BiIn₂SbO₈ (Immm) by LDA -> volume per atom 12.6 Å³ per atom
B₃N₂P (I4̄m2) by DD-RSH-CAM -> computed minimum direct energy gap 2.765 eV
RuK₂O₂Cl₄ (I4/mmm) by evGW@r2SCAN -> computed E_gap 5.09 eV
Pb₃La₆O₂ (I4/mmm) by LDA -> formation energy per atom -1.55 eV atom⁻¹
Li₂AuPSe₄ (I4̄2m) by MACE-MPA-0 (machine-learned potential) -> volume per atom 24.0 Å³ per atom
CS₂ (Cmce) by B3PW91 -> computed minimum direct energy gap 4.521 eV
AuNiIrBa (R3m), same cell size and shape as BaIrNiCu by HSE06 -> density of states within about 0.2 eV of the Fermi energy 0.303 states/eV per atom, average Fermi velocity 5.776 10⁵ m/s
double perovskite YNaCs₂I₆ by AK13 -> computed E_gap 4.16 eV; vs measured: YNaCs2I6 (P21/c): optical gap = 3.65 eV (powder, diffuse reflectance)
MnCa₂SeO₆ (I4/m) by HSE06 (remark: not the ground state; doubtful: the gap is so narrow that the bands may be crossed or inverted) -> computed E_gap 0.02 eV
Cu₂RhPt (Cmmm), same cell size and shape as PtAgCu₂ by r²SCAN -> net spin moment 0.30 μB/atom
Hg4S3Se (I4/mmm) by HSE06 -> lowest ω_opt(Γ) (< 0 if imaginary) 35.60 1/cm
GaAgCl₃Br (P1), +2% [100] uniaxial strain by PBEsol -> lowest ω_opt(Γ) (< 0 if imaginary) 25.86 1/cm
AgC₂N₃ (Pnma), +2% biaxial strain parallel to (001), zero out-of-plane strain by B1WC -> computed minimum direct energy gap 5.094 eV
AuCu₄Hf (F4̄3m) by OFR2 -> volume per atom 13.4 Å³ per atom
ZnCu₄Sc (F4̄3m) by OFR2 -> volume per atom 13.3 Å³ per atom
Al₅CoY (P4/mmm) by PBEsol -> C33 212.6 GPa, C44 70.30 GPa, Poisson's ratio (Hill) 0.199, longitudinal wave velocity of the polycrystalline aggregate 7.075 km/s, polycrystalline transverse sound velocity 4.335 km/s, θD^el 555.8 K